DFT results

bismuth germanate (Bi4Ge3O12) [I-43d, no. 220] by rVV10 => elastic stiffness constant C33 118 GPa, elastic stiffness constant C44 38.6 GPa, elastic stiffness constant C66 38.6 GPa; vs measured: C44 43.6 GPa (single crystal, 298 K)
alpha-silver gallium oxide [R-3m, no. 166] by LDA => elastic stiffness constant C33 489 GPa, elastic stiffness constant C44 18.4 GPa, elastic stiffness constant C66 84.5 GPa
cattierite (cobalt disulfide) by optB88-vdW => elastic stiffness constant C33 212 GPa, elastic stiffness constant C44 70.9 GPa, elastic stiffness constant C66 70.9 GPa
hexagonal rhenium diboride [P63/mmc, no. 194] by PBEsol => elastic stiffness constant C33 1063 GPa, elastic stiffness constant C44 278 GPa, elastic stiffness constant C66 246 GPa; vs measured: C33 1023 GPa (hexagonal ReB2 type, 295 K, resonant ultrasound spectroscopy), C44 269 GPa (hexagonal ReB2 type, 295 K, resonant ultrasound spectroscopy), C66 241 GPa (hexagonal ReB2 type, 295 K, resonant ultrasound spectroscopy)
barium hexaboride (BaB6) [Pm-3m, no. 221] by PBE => elastic stiffness constant C33 383 GPa, elastic stiffness constant C44 105 GPa, elastic stiffness constant C66 105 GPa
chalcopyrite copper gallium diselenide by optB88-vdW => elastic stiffness constant C33 82.8 GPa, elastic stiffness constant C44 37.5 GPa, elastic stiffness constant C66 37.9 GPa
perovskite neodymium scandate by revPBE+D3 => elastic stiffness constant C33 274 GPa, elastic stiffness constant C44 85.1 GPa, elastic stiffness constant C66 101 GPa
fluorite cadmium fluoride [Fm-3m, no. 225] by rev-vdW-DF2 => elastic stiffness constant C33 174 GPa, elastic stiffness constant C44 19.5 GPa, elastic stiffness constant C66 19.5 GPa; vs measured: C44 21.75 GPa (fluorite, single crystal, 300 K, ultrasonic)
brucite Mg(OH)2 [P-3m1] by vdW-DF2 => elastic stiffness constant C33 44.5 GPa, elastic stiffness constant C44 19.4 GPa, elastic stiffness constant C66 53.1 GPa; vs measured: C33 46.3 GPa (brucite, trigonal, single crystal, 300 K, Brillouin scattering), C44 21.7 GPa (brucite, trigonal, single crystal, 300 K, Brillouin scattering)
gillespite (BaFeSi4O10) by r2SCANh => elastic stiffness constant C33 96.0 GPa, elastic stiffness constant C44 19.5 GPa, elastic stiffness constant C66 47.8 GPa
magnesium plumbide (Mg2Pb) [Fm-3m, no. 225] by vdW-DF3-opt2 => elastic stiffness constant C33 62.8 GPa, elastic stiffness constant C44 27.6 GPa, elastic stiffness constant C66 27.6 GPa; vs measured: C44 30.9 GPa
tungsten tetraboride (WB4) [P63/mmc, no. 194] by LDA => elastic stiffness constant C33 1036 GPa, elastic stiffness constant C44 178 GPa, elastic stiffness constant C66 227 GPa
AlB2-type MgB2 [P6/mmm] by PBE+D3 => elastic stiffness constant C33 276 GPa, elastic stiffness constant C44 80.9 GPa, elastic stiffness constant C66 193 GPa
CsTi3Bi5 [P6/mmm, no. 191] by vdW-DF3-opt2 => elastic stiffness constant C33 24.8 GPa, elastic stiffness constant C44 12.5 GPa, elastic stiffness constant C66 25.1 GPa
chalcopyrite zinc germanium phosphide [I-42d, no. 122] by BLYP => elastic stiffness constant C33 106 GPa, elastic stiffness constant C44 58.2 GPa, elastic stiffness constant C66 56.9 GPa
lead (Pb) [Fm-3m, no. 225] by LAK => elastic stiffness constant C33 39.0 GPa, elastic stiffness constant C44 13.4 GPa, elastic stiffness constant C66 13.4 GPa; vs measured: C44 14.98 GPa (fcc, single crystal, 296 K, adiabatic)
face-centered cubic iridium by r2SCAN+rVV10 => elastic stiffness constant C33 655 GPa, elastic stiffness constant C44 288 GPa, elastic stiffness constant C66 288 GPa; vs measured: C44 256 GPa (single crystal, 300 K)
rock-salt silver bromide by MS2 => elastic stiffness constant C33 64.1 GPa, elastic stiffness constant C44 6.3 GPa, elastic stiffness constant C66 6.3 GPa; vs measured: C44 7.2 GPa (300 K)
rock-salt hafnium nitride [Fm-3m, no. 225] by optB88-vdW => elastic stiffness constant C33 602 GPa, elastic stiffness constant C44 113 GPa, elastic stiffness constant C66 113 GPa; vs measured: C44 150 GPa (rock salt)
gamma-copper(I) iodide by revTPSS => elastic stiffness constant C33 54.4 GPa, elastic stiffness constant C44 21.1 GPa, elastic stiffness constant C66 21.1 GPa; vs measured: C44 18.2 GPa (sphalerite)
α-ferric oxide [R-3c, no. 167] by RPBE => elastic stiffness constant C33 245 GPa, elastic stiffness constant C44 53.4 GPa, elastic stiffness constant C66 69.1 GPa; vs measured: C33 299.2 GPa (single crystal, 298 K, ultrasonic), C44 85.69 GPa (hematite, single crystal, 298 K), C66 93.5 GPa (hematite, single crystal)
rock-salt calcium oxide by AM05 => elastic stiffness constant C33 217 GPa, elastic stiffness constant C44 77.8 GPa, elastic stiffness constant C66 77.8 GPa; vs measured: C44 81 GPa (single crystal, single-crystal ultrasonics)
rhombohedral bismuth by rVV10 => elastic stiffness constant C33 36.5 GPa, elastic stiffness constant C44 12.1 GPa, elastic stiffness constant C66 23.5 GPa; vs measured: C33 38.1 GPa (single crystal, 301 K, adiabatic), C44 11.3 GPa (single crystal, 293 K, ultrasonic), C66 19.4 GPa (at 290 K, by ultrasonic pulse echo overlap, on a single crystal)
CaZn2 [Imma, no. 74] by revTPSS => elastic stiffness constant C33 74.2 GPa, elastic stiffness constant C44 25.1 GPa, elastic stiffness constant C66 18.8 GPa
zinc-blende mercury selenide [F-43m, no. 216] by optB88-vdW => elastic stiffness constant C33 52.2 GPa, elastic stiffness constant C44 18.1 GPa, elastic stiffness constant C66 18.1 GPa; vs measured: C44 22 GPa (single crystal, 298 K)
tellurobismuthite (bismuth telluride) by PBEsol => elastic stiffness constant C33 40.4 GPa, elastic stiffness constant C44 29.3 GPa, elastic stiffness constant C66 27.0 GPa; vs measured: C33 47.7 GPa (280 K, ultrasound), C44 27.4 GPa (at room temperature, on a single crystal), C66 23.35 GPa (single crystal, 300 K, sound velocity)
B1 yttrium monosulfide by PBE+D3 => elastic stiffness constant C33 259 GPa, elastic stiffness constant C44 22.8 GPa, elastic stiffness constant C66 22.8 GPa; vs measured: C44 30 GPa
Nb4AlC3 MAX phase by BLYP => elastic stiffness constant C33 312 GPa, elastic stiffness constant C44 139 GPa, elastic stiffness constant C66 137 GPa
uvarovite (Ca3Cr2Si3O12) by HSE06+D3 => elastic stiffness constant C33 325 GPa, elastic stiffness constant C44 89.6 GPa, elastic stiffness constant C66 89.6 GPa; vs measured: C44 84 GPa (uvarovite, garnet, single crystal, 298 K)
hcp cadmium by PBE+D3 => elastic stiffness constant C33 55.3 GPa, elastic stiffness constant C44 17.0 GPa, elastic stiffness constant C66 26.3 GPa; vs measured: C33 51.4 GPa (single crystal, 298 K), C44 20.4 GPa (hcp, single crystal), C66 36.5 GPa (hexagonal, single crystal)
NaCl-type rubidium iodide by r2SCAN+D4 => elastic stiffness constant C33 29.7 GPa, elastic stiffness constant C44 2.9 GPa, elastic stiffness constant C66 2.9 GPa; vs measured: C44 2.81 GPa (rock salt, single crystal)
dicalcium magnesium disilicate (Ca2MgSi2O7) [P-421m, no. 113] by LAK => elastic stiffness constant C33 170 GPa, elastic stiffness constant C44 30.4 GPa, elastic stiffness constant C66 66.0 GPa; vs measured: C33 151 GPa (295 K, piezoelectric resonance), C44 30 GPa (295 K, piezoelectric resonance), C66 54 GPa (295 K, piezoelectric resonance)